compound, symmetry, case, functional, remark, formation energy per atom [eV atom⁻¹], measured
hexagonal Al4N3P, "P-6m2, no. 187", -, PBEsol+D3, doubtful: it includes the strain energy of another functional's geometry, -0.16, -
tetragonal SiC3, "P-4m2, no. 115", -, SCAN, -, 0.40, -
tetragonal Ni6InAs, "P4/mmm, no. 123", -, rSCAN, doubtful: it includes the strain energy of another functional's geometry, -0.12, -
rhombohedral PdNi3, "R-3m, no. 166", spins ferromagnetic, LAK, doubtful: it includes the strain energy of another functional's geometry, 0.06, -
rhombohedral Tl2CrI6O18, "R-3, no. 148", -, PBE+U, -, -1.00, -
monoclinic ordered CoNiGe0.5Si1.5, "Pm, no. 6", -, revPBE, doubtful: it includes the strain energy of another functional's geometry, -0.38, -
hexagonal CuSe, -, started as P63/mmc, PET-MAD-S 1.6 (machine-learned potential), doubtful: it includes the strain energy of another functional's geometry, -0.18, "formation enthalpy = -39.6 kJ/mol (at 298 K, by calorimetry)"
rhombohedral InGaO3, "R3m, no. 160", -, LDA, doubtful: it includes the strain energy of another functional's geometry, -2.02, -
Li2CuClBr2, P3m1, -, PBE, -, -1.16, -
tetragonal Ca2ScNbO6, "P4/mmm, no. 123", -, SevenNet-0+D3(BJ) (machine-learned potential), -, -3.05, -
rhombohedral ordered In0.4Al0.6P0.8As0.2, "R3m, no. 160", -, revTPSS, doubtful: it includes the strain energy of another functional's geometry, -0.37, -
tetragonal Ba2BiTaO6, "P4/mmm, no. 123", -, r2SCAN, -, -2.60, -
monoclinic ordered Hf0.5Ti0.5O2, "Pc, no. 7", -, LDA, -, -3.70, "HfTiO4 (orthorhombic alpha-PbO2 type, disordered, Pbcn): formation enthalpy = -2034 kJ/mol (powder, 298 K, oxide-melt solution calorimetry with tabulated oxide enthalpies)"
tetragonal In2BAlN4, "I-42m, no. 121", -, PBE, -, -0.28, -
PbSiP2, P3m1, -, LDA, doubtful: it includes the strain energy of another functional's geometry, 0.08, -
tetragonal Ba2AlTaO6, "P4/mmm, no. 123", -, r2SCAN, -, -3.29, -
monoclinic Ti2CN, "Cm, no. 8", -, SCAN, doubtful: it includes the strain energy of another functional's geometry, -1.53, -
rhombohedral KBiO2, "R-3m, no. 166", -, SevenNet-0 (machine-learned potential), -, -1.36, -
Cu2ZnO4, I41/a, -, RPBE, doubtful: it includes the strain energy of another functional's geometry, -0.43, -
hexagonal KAu5, "P6/mmm, no. 191", -, PBE, -, -0.23, -
orthorhombic AgSe2NbO7, "Cmcm, no. 63", -, SCAN, doubtful: it includes the strain energy of another functional's geometry, -1.47, -
monoclinic TaVS5, "Pm, no. 6", -, r2SCAN, doubtful: it includes the strain energy of another functional's geometry, -0.64, -
tetragonal NaBiTi2O6, "P4mm, no. 99", -, PW91, doubtful: it relaxed to a cell whose proportions differ from the given one's by over 8%, -2.61, -
wurtzite ZnO, P63mc, -, RPBE, -, -1.34, "formation enthalpy = -348 kJ/mol (zincite, 298 K)"
trigonal TaWSi2C4, "P3m1, no. 156", -, PET-OMat-S (machine-learned potential), -, 0.12, -
orthorhombic ordered Zr0.25Ti0.75Se2, "C222, no. 21", -, SevenNet-l3i5 (machine-learned potential), -, -1.00, -
cubic CaMgGe, "F-43m, no. 216", -, PBEsol, -, -0.51, -
monoclinic ordered Hf0.5Zr0.5SSe, "C2, no. 5", C2 order with 50% unlike pairs, PBEsol, -, -1.07, -
rhombohedral ordered Zr0.5Ti0.5N, "R-3m, no. 166", -, r2SCAN, doubtful: it includes the strain energy of another functional's geometry, -1.92, -
trigonal Ga2AlN3, "P3m1, no. 156", P3m1 order with 33% unlike pairs, PBEsol, -, -0.90, -
monoclinic ordered Ta0.25Nb0.75O2, "P2/m, no. 10", -, PBE, doubtful: it includes the strain energy of another functional's geometry, -2.66, -
monoclinic HgCu4S3Se2, "Cm, no. 8", -, PBEsol, -, -0.14, -